Calculated properties

beta-tin in I4_1/amd, tetragonal, under uniaxial strain of +1.5% in the [100] direction
functional: HSE
remark: without LO-TO splitting
top zone-centre optical mode: 128 cm-1
measured: unstrained Sn (beta-Sn, body-centred tetragonal, I41/amd): highest zone-centre phonon = 125.1 cm⁻¹ (300 K, Raman scattering)